Simulation summary

crystal	symmetry	system	measured	method	remark	result
orthorhombic KNaGa2BiSb7	Pmn21	(013) surface plane	-	r2SCAN+rVV10	may be polar	specific surface energy 0.56 J m⁻²
monoclinic Nd3Ni2TaO9	P21/c	-	-	Boltzmann equation in r2SCAN+U	without scattering by spins	average lattice thermal conductivity at room temperature (r2SCAN+U) 2.71 W/(m K)
cubic trifluorosulfonium tetrafluoroborate	I23	-	-	HSE	-	calculated lowest direct bandgap 7.89 eV
triclinic Ga2SiO5	P-1	temperature: 600, mass of: Ga, mass: 52.0	-	Boltzmann equation in PET-MAD, on a structure that the potential relaxed and DFT didn't, with Ga's mass set to 52	-	coherence fraction κ_C/κ_L at 600 K (MLIP, BTE, one element's mass changed) 25.58 %; 4ph share of the total scattering rate of heat-carrying phonons at 600 K (phonon BTE with an ML potential, mass substitution on one element) 8.6 %; κ-weighted median phonon MFP at 600 K with mass substitution on one element (Boltzmann transport, ML force field) 17.6 nm; a-axis lattice thermal conductivity at 600 K (BTE, machine-learned potential, atomic mass of one element modified) 4.26 W/(m K); MLIP-based phonon thermal conductivity in the b direction at 600 K from Boltzmann transport theory with one element's mass artificially altered 3.88 W/(m K); MLIP-based κ_ph parallel to c at 600 K from the Peierls–Boltzmann equation, with one element assigned a different atomic mass 3.98 W/(m K)
monoclinic Ca2Mg(CO3)3	C2	-	-	r²SCAN	-	formation energy -2.33 eV atom⁻¹
tetragonal CdIn2SnP4	I-4	-	-	r²SCAN	-	calculated E_gap 0.77 eV
orthorhombic HfSi2O3N2	Pbam	-	-	r²SCAN	-	ρ 5.43 g/cm3; formation energy with respect to competing phases 175 meV atom⁻¹; crystal binding energy relative to isolated atoms 6.62 eV atom⁻¹
sulvanite Cu3NbTe4	P-43m	-	-	r2SCANh	-	ε_∞ 8.11; frequency of the lowest Γ-point optical mode 65 cm-1; wavenumber of the highest vibrational mode at the Brillouin zone center with TO–LO splitting 269 cm-1
trigonal ordered In0.25Al0.75Sb	P3m1	-	-	r2SCAN+rVV10	-	mean atomic volume 30.5 Å³/atom
hexagonal In2MoS2	P63/mmc	-	-	r2SCAN, from the Fermi surface	-	⟨ħω_p⟩ 6.53 eV
La3AsO3	C2/m	temperature: 300, mass of: As, mass: 209.0	-	Boltzmann equation in PET-MAD, on a structure that the potential relaxed and DFT didn't, with As's mass set to 209	-	coherence fraction κ_C/κ_L at room temperature (MLIP, BTE, one element's mass changed) 5.34 %; 4ph share of the total scattering rate of heat-carrying phonons at room temperature (phonon BTE with an ML potential, mass substitution on one element) 7.1 %; κ-weighted median phonon MFP at room temperature with mass substitution on one element (Boltzmann transport, ML force field) 26.1 nm; a-axis lattice thermal conductivity at room temperature (BTE, machine-learned potential, atomic mass of one element modified) 2.99 W/(m K); MLIP-based phonon thermal conductivity in the b direction at room temperature from Boltzmann transport theory with one element's mass artificially altered 5.90 W/(m K); MLIP-based κ_ph parallel to c at room temperature from the Peierls–Boltzmann equation, with one element assigned a different atomic mass 2.33 W/(m K)
ZrO2-type SnO2	Pbca	-	SnO2 (P42/mnm): bulk modulus 205 GPa	r²SCAN	-	bulk modulus B_0 209 GPa
LaRuB4	Pbam	(010) surface	-	r²SCAN	-	specific surface energy 2.14 J m⁻²
monoclinic Mn3ClF5	Cm	-	-	r2SCANh	-	mean atomic volume 14.3 Å³/atom
orthorhombic TaWPS	Pmm2	spin-orbit: if heavy	-	the bands' velocities (r2SCAN, with PBEsol's spin-orbit correction)	-	plasma frequency ω_p (r²SCAN, with any spin-orbit correction) 5.11 eV
tetragonal Ge2Si	P42/ncm	-	-	r²SCAN	-	net magnetic moment μ 0.00 Bohr magnetons per atom
trigonal Cr2BeSi3	P3112	-	-	r²SCAN	-	ρ 4.86 g/cm3; formation energy with respect to competing phases 100 meV atom⁻¹; crystal binding energy relative to isolated atoms 4.30 eV atom⁻¹; density of states at the Fermi energy 0.38 per eV per atom
HoAlB4	P6/mmm	-	-	r²SCAN	-	ρ_ph(300 K) along the best-conducting direction (r2SCAN) 9.10 uOhm cm
tetragonal SrTiPd2Bi2	I-42d	(001) surface plane	-	r²SCAN	-	specific surface energy 0.59 J m⁻²
rhombohedral zinc cyanamide	R-3m	-	ZnCN2 (I-42d): volume 13.16 Å³/atom (293 K, diffraction)	r2SCAN+rVV10	-	mean atomic volume 10.5 Å³/atom
triclinic CsBr2Cl5	P-1	(110) surface plane	-	r2SCAN+rVV10	-	specific surface energy 0.17 J m⁻²
trigonal ZrNb2C3	P-3m1	(01-12) surface plane	-	r²SCAN	-	specific surface energy 1.60 J m⁻²
monoclinic Sm2Au9Al3	C2/c	-	-	GGA-PBEsol	-	ΔE(f → empty bands) in the Hubbard-I limit 5.7 eV
rhombohedral ScHfN2	R-3m	-	-	r2SCAN, from the Fermi surface	-	⟨ħω_p⟩ 6.63 eV